DFT results

formula, symmetry, system, theory, remark, result, expt.
Cs2RbInI4, P2/m, "S substituting for I (next to 3 Cs, 1 In and 2 Rb), 1 in 16", HSE06, -, computed largest spacing between adjacent energy levels near the Fermi level 1.716 eV; computed HOMO-LUMO energy gap ΔE_HL 1.364 eV; total magnetization of the cell 1 μB; largest on-site spin moment 0.203 μB, -
pyrite-type SiN2, -, "Ge-on-Si substitution, 1/8 substitution", HSE06, -, computed largest spacing between adjacent energy levels near the Fermi level 5.977 eV; computed HOMO-LUMO energy gap ΔE_HL 5.977 eV, -
ordered Ba0.5Sr0.5Al2O4, "Imm2, orthorhombic", "neutral Li in an interstitial position, 28 atoms/cell", r2SCAN+D4, -, computed largest spacing between adjacent energy levels near the Fermi level 4.725 eV; computed HOMO-LUMO energy gap ΔE_HL 0.000 eV, -
CaGe2O5, "P-1, triclinic", "Se-on-O substitution (site 3 of 5), x_Se = 10%", TASK, -, computed largest spacing between adjacent energy levels near the Fermi level 3.300 eV; computed HOMO-LUMO energy gap ΔE_HL 3.300 eV, -
ordered ZrGe1.5Si0.5N4, "Imm2, orthorhombic", "neutral Ge vacancy (4-fold site), 28 atoms/cell", r2SCAN, "doubtful: the cell, or its vacuum, may be too small for this result", computed largest spacing between adjacent energy levels near the Fermi level 0.995 eV; computed HOMO-LUMO energy gap ΔE_HL 0.000 eV, -
rocksalt PbSe, "Fm-3m, cubic", -, DD-r2SCANH, -, computed largest spacing between adjacent energy levels near the Fermi level 0.883 eV; computed HOMO-LUMO energy gap ΔE_HL 0.883 eV, band gap 0.28 eV (cubic)
CsBiSe2, "R-3m, rhombohedral", -, PBEsol, -, computed largest spacing between adjacent energy levels near the Fermi level 0.999 eV; computed HOMO-LUMO energy gap ΔE_HL 0.999 eV, -
MgBeZn2Te4, "P3m1, trigonal", "neutral Te vacancy (next to 3 Mg and 1 Zn), 32 atoms/cell", HSE06, -, computed largest spacing between adjacent energy levels near the Fermi level 1.911 eV; computed HOMO-LUMO energy gap ΔE_HL 1.911 eV, -
α-AgAlO2, -, "Pb-on-Al substitution, 1/7 substitution", HSE06, -, computed largest spacing between adjacent energy levels near the Fermi level 1.804 eV; computed HOMO-LUMO energy gap ΔE_HL 0.000 eV, "undoped AgAlO2 (3-layer polytype, R-3m): band gap 3.2 eV (powder, diffuse reflectance)"
Fr2AsCl5, I4mm, -, HISS, -, computed largest spacing between adjacent energy levels near the Fermi level 4.587 eV; computed HOMO-LUMO energy gap ΔE_HL 4.587 eV, -
Ga2Al4P3Sb3, "P-4m2, tetragonal", -, LDA, -, computed largest spacing between adjacent energy levels near the Fermi level 0.363 eV; computed HOMO-LUMO energy gap ΔE_HL 0.363 eV, -
Ba2RuInO6, "Fm-3m, cubic", "Hg-on-In substitution, 1/4 substitution", HSE06, "not the ground state; doubtful: the moment doesn't fit the electron count, so bands are partly filled on this k-mesh", computed largest spacing between adjacent energy levels near the Fermi level 1.793 eV; computed HOMO-LUMO energy gap ΔE_HL 0.000 eV; total magnetization of the cell 12.25 μB; largest on-site spin moment 2.131 μB, -
ordered Mg0.25Hg0.25Zn0.5Se, "I-42m, tetragonal", "Cu-on-Zn substitution, 1/8 substitution", LDA, -, computed largest spacing between adjacent energy levels near the Fermi level 0.675 eV; computed HOMO-LUMO energy gap ΔE_HL 0.000 eV, -
Ba2LaRuO6, "P-1, triclinic", "F-on-O substitution (site 3 of 3), 1/24 substitution", r2SCAN, not the ground state, computed largest spacing between adjacent energy levels near the Fermi level 0.841 eV; computed HOMO-LUMO energy gap ΔE_HL 0.000 eV, -
Cs4ClI3, Cmmm, -, M06-HF, -, computed largest spacing between adjacent energy levels near the Fermi level 9.157 eV; computed HOMO-LUMO energy gap ΔE_HL 9.157 eV, -
ordered Sn0.125Si0.875C, "C2, monoclinic", "neutral C vacancy (site 3 of 4), 48 atoms/cell", GW (G0W0@r2SCAN), "doubtful: the run may have ended in a false, metastable or unconverged electronic or spin state", computed largest spacing between adjacent energy levels near the Fermi level 1.200 eV; computed HOMO-LUMO energy gap ΔE_HL 0.677 eV, -
HgZn3S3Te, Cm, "neutral Hg vacancy, 32-atom cell", r2SCAN+D3(BJ), "doubtful: the moment doesn't fit the electron count, so bands are partly filled on this k-mesh", computed largest spacing between adjacent energy levels near the Fermi level 0.229 eV; computed HOMO-LUMO energy gap ΔE_HL 0.000 eV, -
Zn3Se2Te, P3m1, "neutral O interstitial, 48-atom cell", r2SCAN+D3(BJ), -, computed largest spacing between adjacent energy levels near the Fermi level 1.153 eV; computed HOMO-LUMO energy gap ΔE_HL 1.153 eV, -
MgC2O4, "P21/c, monoclinic", -, PBEsol+D3, -, computed largest spacing between adjacent energy levels near the Fermi level 3.462 eV; computed HOMO-LUMO energy gap ΔE_HL 3.462 eV, -
BaHgSnS4, Ama2, -, PBE0, -, computed largest spacing between adjacent energy levels near the Fermi level 3.688 eV; computed HOMO-LUMO energy gap ΔE_HL 3.688 eV, band gap 2.77 eV (powder)
K2As3, "Fmmm, orthorhombic", "Rb-on-K substitution (8-fold site), 1/12 substitution", PBEsol, -, computed largest spacing between adjacent energy levels near the Fermi level 0.314 eV; computed HOMO-LUMO energy gap ΔE_HL 0.314 eV, -
spinel Ni2GeO4, -, "B-on-Ge substitution, 1/4 substitution", r2SCAN, "doubtful: the moment doesn't fit the electron count, so bands are partly filled on this k-mesh", computed largest spacing between adjacent energy levels near the Fermi level 1.769 eV; computed HOMO-LUMO energy gap ΔE_HL 0.000 eV, -
Cd3HgZn3Te7, Cm, "In substituting for Zn (site 2 of 3), 1 in 9", WC, -, computed largest spacing between adjacent energy levels near the Fermi level 0.376 eV; computed HOMO-LUMO energy gap ΔE_HL 0.000 eV, -
InCrO3, "R-3, rhombohedral", "neutral H in an interstitial position, 40 atoms/cell", r2SCAN+rVV10, -, computed largest spacing between adjacent energy levels near the Fermi level 0.900 eV; computed HOMO-LUMO energy gap ΔE_HL 0.000 eV, -